Computed values

Task: estimate the r2SCAN+U result for CaCu2F6 [I4/mmm].
Answer: V/N 12.2 Å³/atom

Experiment gives Lu2SiO5 (C2/c) a bulk modulus of 113 GPa (polycrystal, 295 K, impulse excitation).
Q: What does r2SCAN meta-GGA give for X2-LSO?
A: The bandgap pressure coefficient α_P is 36.8 meV/GPa, the calculated change in band gap per unit volumetric strain is -3.91 eV, the calculated direct-gap volume deformation potential a_V is -3.91 eV and the bulk modulus B is 106 GPa.

Q: What does r2SCAN meta-GGA give for Nb5GaSi2 [#140]?
A: The interband part of Im ε(ω) at a photon energy of 0.5 eV is 77, the interband part of Im ε(ω) at a photon energy of 0.75 eV is 53, the interband part of Im ε(ω) at a photon energy of 1 eV is 38, the interband part of Im ε(ω) at a photon energy of 1.25 eV is 33, the interband part of Im ε(ω) at a photon energy of 1.5 eV is 27 and the interband part of Im ε(ω) at a photon energy of 2 eV is 25.

Task: estimate the r2SCAN meta-GGA result for Fr4Ag3F10 [#139].
Answer: V/N 19.4 Å³/atom

Q: What does r2SCAN+U shifted to the HSE06 gap give for MgV4O10·4H2O [P-1]?
A: The absorption threshold for vertical transitions at α = 1 μm⁻¹ is 3.33 eV, the calculated absorption onset energy minus bandgap is 0.15 eV, the absorption threshold for vertical transitions at α = 10 μm⁻¹ is 3.49 eV, the optical absorption coefficient for vertical transitions at a wavelength of 589 nm is 0.00 per μm and the theoretical maximum power conversion efficiency of a 0.5 μm thick solar cell from direct absorption is 1.9 %.

Q: What does r2SCAN meta-GGA give for RhGa2Al [#63]?
A: The d_NN(Ga–Ga) is 2.55 Å and the shortest Rh–Al distance is 2.56 Å.

Q: What does r2SCAN meta-GGA give for Sr3Zn2Ga9 [Immm]?
A: The occupation n_3d per Zn atom is 10, the occupied Zn 3d band center relative to the Fermi level is -7.70 eV, the occupation n_4s per Ga atom is 1.2, the occupied Ga 4s band center relative to the Fermi level is -6.39 eV, the occupation n_4p per Ga atom is 2.4 and the occupied Ga 4p band center relative to the Fermi level is -3.10 eV.

Q: What does r2SCAN meta-GGA give for AuSbO4 [Cc]?
A: The valence-band hole effective mass at an angle of 10° to the reciprocal axis a* is 1.1 m_0, the hole effective mass along the b axis is 4.1 m_0 and the hole effective mass at 10 degrees from the crystallographic c direction is 5.0 m_0.

Q: What does r2SCAN+rVV10 give for Ba2MnZrTe5 [Cmc21]?
A: The energy separation to the next valence band of the same spin is 0.01 eV.

Task: estimate the r2SCAN meta-GGA result for Nb2PtBe2 [#127].
Answer: real part ε_1 of the complex permittivity for 633 nm light 5.3 and imaginary part of the dielectric function at 633 nm 28

Q: What does r2SCAN+rVV10 give for C16H14INO [#4]?
A: The hole eff. mass (11° from a) is 6.9 m_0 and the hole effective mass at 11° from the normal to the ab plane is 28 m_0.

Task: estimate the r2SCAN meta-GGA result for LiBe2PH2 [#11].
Answer: c-axis hole mass m_h,c 0.58 m_0, hole effective mass perpendicular to the bc plane 1.2 m_0 and hole effective mass along the b axis 2.1 m_0

Q: What does r2SCAN meta-GGA give for Zr4InAl [#12]?
A: The partial DOS of Zr 4d states at E_F per eV and Zr atom is 0.64, the partial DOS of In 5s states at E_F per eV and In atom is 0.018, the partial DOS of In 5p states at E_F per eV and In atom is 0.24 and the partial DOS of Al 3p states at E_F per eV and Al atom is 0.30.

Q: What does r2SCAN meta-GGA give for CaGaTeO5 [#15]?
A: The electronic density of states at the Fermi level N(E_F) is 0.11 per eV per atom.

Q: What does r2SCAN meta-GGA give for HfCu4Zn [F-43m] (remark: metallic, and in good metals electrons carry most of the heat)?
A: The bulk/shear modulus ratio is 2.14, the longitudinal sound velocity is 4.93 km s⁻¹, the transverse wave speed c_T is 2.64 km s⁻¹, the average speed of sound is 2.95 km s⁻¹, the Debye temperature (Θ_D) is 370 K and the minimum lattice thermal conductivity κ_min is 1.0 W/mK.

Task: estimate the r2SCAN+rVV10 result for CrSiS3 [#148].
Answer: calculated electronic band gap 1.74 eV

Task: estimate the r2SCAN+rVV10 result for Ag2SnCl6 [#148].
Answer: E(VB) − E(VB−1) 0.00 eV

Q: What does r2SCAN meta-GGA give for Y3Pt7Au2 [#166]?
A: The d_NN(Pt–Pt) is 2.65 Å, the shortest Pt–Au distance is 2.78 Å, the shortest Y–Pt distance is 3.05 Å and the shortest Y–Au distance is 3.13 Å.

Task: estimate the r2SCAN+U result for Ba3Al2PuO8 [#164].
Answer: formation enthalpy -3.28 eV/atom

Q: What does r2SCAN+rVV10 shifted to the HSE06 gap give for ZnGa2Po4 [#111]?
A: The n_∞ is 3.62, the optical permittivity ε_opt is 13.1, the n at 589 nm is 4.04, the birefringence in the long-wavelength limit is 0.005, the Δn at 589 nm is 0.454 and the absorption threshold for vertical transitions at α = 1 μm⁻¹ is 0.61 eV.

Q: What does r2SCAN meta-GGA give for Ba3Cu2Zn4 [#187]?
A: The interband part of Im ε(ω) at a photon energy of 0.5 eV is 74, the interband part of Im ε(ω) at a photon energy of 0.75 eV is 46, the interband part of Im ε(ω) at a photon energy of 1 eV is 36, the interband part of Im ε(ω) at a photon energy of 1.25 eV is 26, the interband part of Im ε(ω) at a photon energy of 1.5 eV is 18 and the interband part of Im ε(ω) at a photon energy of 2 eV is 9.3.

Q: What does r2SCAN+rVV10 give for thallium triiodide (TlI3) [#166]?
A: The formation energy relative to the convex hull is 112 meV/atom, the atomization energy per atom is 1.95 eV/atom, the D_calc is 5.09 g/cm^3 and the SOC-corrected formation energy is -0.231 eV/atom.

Q: What does r2SCAN meta-GGA give for TaNb2Ru3 [#51] (remark: metallic, and in good metals electrons carry most of the heat)?
A: The bulk/shear modulus ratio is 2.74, the longitudinal sound velocity is 5.64 km s⁻¹, the transverse wave speed c_T is 2.79 km s⁻¹, the average speed of sound is 3.14 km s⁻¹, the Debye temperature (Θ_D) is 372 K and the minimum lattice thermal conductivity κ_min is 0.99 W/mK.

Q: What does r2SCAN meta-GGA give for Mg2AgIn [#123]?
A: The formation enthalpy is -0.14 eV/atom.

Task: estimate the r2SCAN+U result for CoPt2O6 [#162].
Answer: shortest Pt–O distance 1.98 Å and shortest Co–O distance 2.07 Å

Q: What does r2SCAN meta-GGA give for Ag2CuAsO4 [#1]?
A: The stiffness coefficient c44 is 26.1 GPa, the stiffness coefficient c55 is 37.2 GPa, the stiffness coefficient c66 is 23.7 GPa, the stiffness coefficient c14 is -11.9 GPa, the stiffness coefficient c15 is -11.3 GPa and the stiffness coefficient c16 is 3.1 GPa.

Task: estimate the r2SCAN+rVV10 result for C6H15AgF6N3P [#2].
Answer: shortest N–H distance 1.02 Å, shortest C–H distance 1.09 Å, shortest P–F distance 1.61 Å and shortest Ag–N distance 2.24 Å

Q: What does r2SCAN meta-GGA give for La5NiSn2 [Pbam]?
A: The (ρλ)_max (worst transport axis) is 95.4 ×10⁻¹⁶ Ω m².

Q: What does r2SCAN meta-GGA give for Al2Ti5N3 [R-3m]?
A: The stiffness coefficient c11 is 355 GPa, the stiffness coefficient c12 is 85.6 GPa, the stiffness coefficient c13 is 105 GPa, the stiffness coefficient c33 is 335 GPa, the stiffness coefficient c44 is 140 GPa and the stiffness coefficient c14 is -9.8 GPa.

Q: What does r2SCAN+U give for RbPb2CeCl8 [P2/m]?
A: The formation energy relative to the convex hull is 65 meV/atom and the D_calc is 3.74 g/cm^3.

Q: What does r2SCAN meta-GGA give for MgGa2Al3 [#12]?
A: The occupation n_4s per Ga atom is 1.3, the occupied Ga 4s band center relative to the Fermi level is -5.89 eV, the occupation n_4p per Ga atom is 2.4, the occupied Ga 4p band center relative to the Fermi level is -3.77 eV, the occupation n_3p per Al atom is 2.0 and the occupied Al 3p band center relative to the Fermi level is -4.43 eV.

Task: estimate the r2SCAN + spin-orbit coupling result for Rb2LiGaBi2 [#72].
Answer: valence-band spin splitting Δ_v 0.00 meV, coefficient α of the SOC-induced valence-band spin splitting 0.00 eV Å, spin-orbit-induced spin splitting in the conduction band 0.00 meV and conduction band spin splitting parameter α_c 0.00 eV Å